Simulation summary

Sn3HgSeTe3 (Amm2); PBEsol; Hill shear modulus 16.91 GPa; E_Hill 43.16 GPa; VRH Poisson's ratio 0.276; longitudinal sound velocity vl (polycrystalline) 2.763 km s⁻¹; transverse sound velocity vt of the polycrystalline aggregate 1.536 km s⁻¹; θD from the mean sound velocity 164.8 K
Ca2FeO3 (Immm), fixed Sr2FeO3 cell; HSE06; magnetic moment 0.7 Bohr magnetons per atom
Ca2PdSn3 (Cm); HSE06 (remark: doubtful: it includes the strain energy of another functional's geometry); formation energy -0.7 eV per atom
BaAl2Zn2 (I4/mmm); TM; volume 21 Å^3/atom
Mg2Cd2ZnS5 (Cm); PBEsol; transverse sound velocity vt of the polycrystalline aggregate 2.341 km s⁻¹; θD from the mean sound velocity 277.2 K
ordered Sn0.5Si0.5O2 (I-4), +3% isotropic strain within the (001) plane; HSE06; calculated smallest direct gap 5.363 eV; E_strained − E_unstrained 2.411 meV per atom; mean in-plane stress σ∥ (positive = tensile) 0.924 GPa
TaTi2Co9 (P-3m1); PBEsol (remark: doubtful: the cell and its end members may not have kept one structure); excess enthalpy over a mechanical mixture of Pm-3m TiCo3 and Pm-3m TaCo3 -1.197 meV per atom
Ba3BeN2O (P4/mmm); r2SCAN; lowest ω_opt(Γ) (< 0 if imaginary) 36.12 cm^-1
ordered Sn0.1Ge0.3Si0.6 (R3m); r²SCAN+SOC; volume 22 Å^3/atom
Rb2KTeH (P4/mmm); SevenNet-l3i5 (machine-learned potential); lowest ω_opt(Γ) (< 0 if imaginary) 33.07 cm^-1
Nb2Ni (I4/mcm); r2SCAN; electronic DOS in a window of about ±0.2 eV centered on the Fermi energy 1.095 states/eV per atom
SrCoZn6 (P4/mmm); PBEsol+SOC; magnetic moment 0.1 Bohr magnetons per atom
rocksalt ZrN, uniaxially strained by +3% along [111]; AM05; electronic DOS in a window of about ±0.2 eV centered on the Fermi energy 0.326 states/eV per atom; mean carrier speed at the Fermi energy 9.945 10⁵ m/s; directionally averaged bare plasma frequency 8.629 eV; intraband plasma frequency ωp (E ∥ ab) 8.672 eV; c-axis Drude plasma frequency 8.544 eV; directionally averaged resistivity–mean free path product 6.929 10⁻¹⁶ Ω m²; vs experiment: ZrN (Fm-3m): plasma energy = 7.35 eV (film, 295 K, Drude-Lorentz fit to published optical spectra), plasma energy = 8.08 eV (film, Drude-Lorentz fit to a published dielectric function)
In2AlAs2Sb (Cm); r2SCAN; me* 0.05 m0
ZnIn2Se4 (R3m); SevenNet-l3i5+D3(BJ) (machine-learned potential); lowest ω_opt(Γ) (< 0 if imaginary) 18.64 cm^-1
MnO (R3m); HSE06; calculated Eg 1.4 eV; vs experiment: MnO (manganosite, Fm-3m): band gap = 3.6 eV
BaNiO3 (Pm-3m); PET-OMat-S (machine-learned potential); maximum zone-centre vibrational frequency of the computational cell 422.8 cm^-1
Zr2VMo (R-3m); PBEsol; θD from the mean sound velocity 282.5 K
Mg2Zn2SSe3 (P3m1); PBEsol; static εr 9
ordered CdS0.5Se0.5 (P-4m2); r2SCAN; calculated Eg 1.2 eV
Hf2PtH2 (I4/mmm); PBEsol (remark: without LO-TO splitting); highest Γ-point phonon frequency 1177 cm^-1
TiCr5 (C2/m); r2SCAN; average distance from the Cr site to its first coordination shell 2.583 angstrom
Sr2CdO3 (I4/mmm), at 8 GPa; HSE06+BSE; refractive index n at 589 nm with electron-hole interaction 2.198
NaAgCl2 (P-4m2); PBEsol (remark: doubtful); a-axis lattice constant 4.404 angstrom; c-axis length 5.587 angstrom